Calculated properties

Calculations on Be5Pt (space group F-43m) (-2.4% biaxial strain in the (001) plane) with AM05 yield a volume of 8.4 Å³ per atom.
Calculations on 1T-PdSe2 (space group P-3m1) (at 15 GPa) with r2SCAN yield a density of states within about 0.2 eV of the Fermi level of 0.401 states/eV per atom and a mean Fermi velocity of 6.448 10⁵ m/s.
With LDA, we obtain for cubic Sc-Fe-In compound ScFe₂In (space group Fm3̄m, #225) a density of states within about 0.2 eV of the Fermi level of 1.381 states/eV per atom, a mean Fermi velocity of 1.621 10⁵ m/s, a spin polarisation near the Fermi level of -85.10 % and a largest spin moment on one atom of 1.075 μB.
With HSE06, we obtain for Pb3SnSTe3 (space group R3m) (+1% uniaxial strain along [0001]) (remark: without LO-TO splitting) a top optical phonon of 185 cm⁻¹.
Calculations on Ag2Al (space group Cmc21) with r2SCAN+rVV10 yield a calculated band gap of 0.00 eV.
With HSE12s, we obtain for trigonal Ru-Ni-Al compound Ru₂NiAl₃ (space group P3̄m1, #164) (at 7.5 GPa) a calculated band gap of 0.00 eV.
With PBEsol, we obtain for orthorhombic Os-Au compound OsAu₅ (space group Cmmm, #65) a calculated band gap of 0.00 eV.
With HSE06, we obtain for tetragonal Rb₂TeF₄Br₂ (space group I4/mmm, #139) a calculated band gap of 3.09 eV.
Calculations on tetragonal YGe₂TaO₈ (space group I4̄, #82) with PBEsol (remark: without LO-TO splitting) yield a top optical phonon of 774 cm⁻¹.
Calculations on rhombohedral CdGa₄P₄Te (space group R3m, #160) with PET-OMat-S+D3(BJ) (machine-learned potential) yield a shear modulus (Hill average) of 26.85 GPa, a Young's modulus (Hill average) of 71.42 GPa, an elastic constant C11 of 119.6 GPa, an elastic constant C12 of 43.98 GPa, an elastic constant C13 of 39.22 GPa and an elastic constant C33 of 147.6 GPa.
With HSE06, we obtain for monoclinic CaGaH₅ (calcium gallium hydride) (space group P2₁, #4) (+1% biaxial strain in the (001) plane) a lowest optical phonon at the zone centre (negative if imaginary) of 63.65 cm⁻¹.
Calculations on hexagonal PdO₂ (palladium dioxide) (space group P6₃mc, #186) (+1.5% biaxial strain in the (0001) plane) with rev-vdW-DF2 yield an energy relative to the unstrained cell of 5.260 meV/atom and a mean in-plane stress, positive in tension of 4.965 GPa.
Calculations on TaRhPt (space group Imm2) with PET-OMAD-S (machine-learned potential) yield an energy of formation of -0.62 eV per atom.
With r2SCAN+rVV10, we obtain for monoclinic Mg-Ni compound Mg₂Ni (space group C2/m, #12) a density of states within about 0.4 eV of the Fermi level of 0.467 states/eV per atom.
With r2SCAN, we obtain for triclinic TlTeS (space group P1, #1) (+2.25% biaxial strain in the (001) plane) (remark: doubtful: two programs disagree under PBEsol) a longest distance from Te to its first shell of neighbours of 3.194 Å.
With HSE06, we obtain for hexagonal CsCdSb (cesium cadmium antimonide) (space group P6₃/mmc, #194) a calculated smallest direct gap of 0.641 eV.
Calculations on tetragonal CsRbCaF₄ (cesium rubidium calcium fluoride) (space group I4mm, #107) with r2SCAN yield a mean electron mass of 0.51 electron masses.
With HSE06, we obtain for Ca3AuAl3Si2 (space group P-62m) (remark: doubtful) a density of states within about 0.2 eV of the Fermi level of 0.106 states/eV per atom.
Calculations on orthorhombic Ir-Al compound IrAl₅ (space group Pmmm, #47) with HSE06 yield a volume of 15.0 Å³ per atom.
Calculations on monoclinic K₃MgCuBiO₆ (space group C2, #5) with MS1 yield a net moment of 0.08 μB per atom.
With MACE-MPA-0 (machine-learned potential), we obtain for tetragonal AuCu₂PSe₄ (space group I4̄2m, #121) a volume of 22.3 Å³ per atom.
Measurements on CuTlSe2 (I-42d) find a formation enthalpy of -97.91 kJ/mol (298 K, EMF). Calculations on tetragonal CuTlSe₂ (copper thallium selenide) (space group P4̄m2, #115) with r2SCAN yield an energy of formation of -0.30 eV per atom.
Calculations on V10CuAg (space group C2/m) with r2SCAN yield a mean distance from Ag to its 14 nearest neighbours of 2.802 Å and a mean distance from Cu to its 14 nearest neighbours of 2.787 Å.
When unstrained LiNbO3 (R3c) is measured, the smallest direct gap is 4.12 eV (optical absorption). Calculations on ferroelectric lithium niobate (+1% biaxial strain in the (11-20) plane, other dimensions held) with GW (G0W0 from HSE06) yield a calculated smallest direct gap of 5.707 eV.